Simulation summary

r²SCAN predicts that ZnPt(CN)2 [C2/c] has a volume of 17.9 Å³ per atom.
r²SCAN+U predicts that TlPdCrF6 [F-43m, No. 216] has a volume of 15.3 Å³ per atom.
r²SCAN gives Sr2MnScO6 [Fm-3m] a volume of 12.1 Å³ per atom.
r²SCAN+rVV10 gives vacancy-ordered double perovskite Cs2TiBr6 a volume of 33.3 Å³ per atom.
GGA-PBE gives AgPO3 [P4122] a volume of 25.8 Å³ per atom. When AgPO3 (P21/c) is measured, the volume is 13.11 Å³/atom (diffraction).
r²SCAN gives TlPb2Bi [I-4m2] a volume of 31.3 Å³ per atom.
r²SCAN gives ThAl3 [Pm-3m, No. 221] a volume of 21.6 Å³ per atom.
r²SCAN+U predicts that GaVO3 [R3c, No. 161] has a volume of 10.0 Å³ per atom.
r²SCAN predicts that MgAu4As2 [R-3m, No. 166] has a volume of 25.5 Å³ per atom.
r²SCAN+rVV10 predicts that LuCuGeSe4 [Imma, No. 74] has a volume of 23.1 Å³ per atom.
r²SCAN+U+rVV10 predicts that TlVHBr2 [Pmn21, No. 31] has a volume of 25.3 Å³ per atom.
r²SCAN gives Gd6Ag2Au [P-62m, No. 189] a volume of 28.1 Å³ per atom.
r²SCAN gives RbCu2Br3 [Cmcm, No. 63] a volume of 28.5 Å³ per atom.
r²SCAN gives AlCrVSe4 [Pmc21, No. 26] a volume of 22.1 Å³ per atom.
r²SCAN gives Ba2Fe4AsP3 [Amm2, No. 38] a volume of 19.9 Å³ per atom.
r²SCAN gives PdBeP [P-62m, No. 189] a volume of 13.0 Å³ per atom.